Simulation summary

1. tetragonal Ta5MoSi4 (P4/m): PET-OMat-S (machine-learned potential) atomic volume 16 Å^3/atom
2. cubic TaCo2Al (Fm-3m), biaxially strained by +2% in the (110) plane: WC atomic volume 13 Å^3/atom
3. AuZn5 (F-43m): PET-MAD-S 1.6 (machine-learned potential) atomic volume 15 Å^3/atom
4. tetragonal Ba3ZnP2O (P4/mmm), at 4.5 gigapascals: DFT-r2SCAN atomic volume 28 Å^3/atom
5. rhombohedral RuZrNbN2 (R3m), -2% axial strain in the [0001] direction: MACE-MPA-0 (machine-learned potential) atomic volume 12 Å^3/atom
6. orthorhombic ZrTaHf6 (Amm2): optB86b-vdW atomic volume 21 Å^3/atom
7. Chevrel-phase Mo3S4, -1.5% axial strain in the [1-100] direction: DFT-r2SCAN atomic volume 19 Å^3/atom; vs observed: unstrained Mo3S4 (R-3): volume = 18.99 Å³/atom (diffraction)
8. orthorhombic Y3GaO6 (Cmc21), biaxially strained by -1% in the (001) plane: DFT-r2SCAN atomic volume 13 Å^3/atom
9. tetragonal Cs2InH5 (P4/mmm), +1% axial strain in the [110] direction: DFT-PBEsol atomic volume 21 Å^3/atom
10. orthorhombic C10H6As4O4 (Fmmm): r2SCAN+D3(BJ) (remark: doubtful) atomic volume 15 Å^3/atom
11. hexagonal MnCoSn2 (P6/mmm), parallel spin alignment: DFT-PBEsol atomic volume 17 Å^3/atom
12. trigonal YLuAl2O6 (P-3m1): SG4 atomic volume 11 Å^3/atom